* TiSnSe4 (P-3m1): r²SCAN+rVV10 average volume per atom 24.4 Å^3/atom
* MoZrTi₂Si₄ (Pm), -1% uniaxial deformation along [001]: PET-OMAD-S (machine-learned potential) average volume per atom 14.9 Å^3/atom
* RuZrSr₂O₆ (I4/m), -2% uniaxial deformation along [001]: DFT-PBE average volume per atom 13.2 Å^3/atom
* cubic Laves phase Au₂Na, under 2.5 GPa pressure: DFT-PBE average volume per atom 20.2 Å^3/atom; vs experiment: Au2Na (Fd-3m) at ambient pressure: volume 20.16 Å³/atom (diffraction)
* D03 GaFe₃ (Fm3̄m): DFT-PBE average volume per atom 12.1 Å^3/atom; vs experiment: GaFe3 (Pm-3m): volume 12.45 Å³/atom (diffraction)
* PtNbS₄ (P2/m): GFN1-xTB (tight binding) average volume per atom 16.3 Å^3/atom
* AlGa₂N₃ (P3m1), under 3 GPa pressure: DFT-PBEsol average volume per atom 10.9 Å^3/atom
* α-GeTe (R3m): DFT (LDA) average volume per atom 25.8 Å^3/atom; vs experiment: GeTe (Fm-3m): volume 27.16 Å³/atom (diffraction)
* Li2BeSiO4 (C2221), -0.5% biaxial strain in the (001) plane: DFT-PBEsol average volume per atom 9.0 Å^3/atom; vs experiment: unstrained Li2BeSiO4 (Pc): volume 8.88 Å³/atom (diffraction)
* PdNi₂Co (I4̄m2): PET-OMat-S (machine-learned potential) average volume per atom 12.0 Å^3/atom
* Sc2O3 (Pna21): MACE-MPA-0 (machine-learned potential) average volume per atom 12.6 Å^3/atom; vs experiment: Sc2O3 (Ia-3): volume 11.92 Å³/atom (diffraction)
* Ba2ZrTiO6 (P4/mmm), at 8 GPa: DFT-PBE average volume per atom 13.4 Å^3/atom
* ordered Hf₀.₅Zr₀.₅Si₂ (P2/c): MACE-MPA-0 (machine-learned potential) average volume per atom 16.2 Å^3/atom
* ZrZnO₃ (R3c): DFT-PBE average volume per atom 11.9 Å^3/atom
* SnCdCu₂O₄ (P3̄m1), -1% uniaxial deformation along [11̄00]: DFT-PBEsol average volume per atom 14.4 Å^3/atom
* Ge₂ScSbTe₅ (Cm): DFT (r2SCAN) average volume per atom 30.9 Å^3/atom